Compound & Symmetry & observed & Method & Mean atomic volume [A^3/atom] \\
\hline
PbSiGe2 & Pmn21 & - & DFT (PBE) & 27.0 \\
MgCuO2 & I41/amd & - & DFT (PBE) & 9.8 \\
tetragonal GeNiPd & P4/nmm & - & PET-OMAD-S (machine-learned potential) & 13.3 \\
trigonal Be5Cd3Hg3S12Zn & P31m & - & PET-OMat-S+D3(BJ) (machine-learned potential) & 19.7 \\
monoclinic GeHfN8Sn4 & Pm & - & DFT (PBEsol) & 15.8 \\
orthorhombic I2SSb2Se & Pmc21 & - & PBE+D3(BJ) & 29.8 \\
rock-salt germanium telluride & - & volume 26.81 Å³/atom (diffraction) & DFT (r2SCAN) & 26.5 \\
alpha-rhombohedral boron & - & volume 7.32 Å³/atom (diffraction) & DFT (PBEsol) & 7.2 \\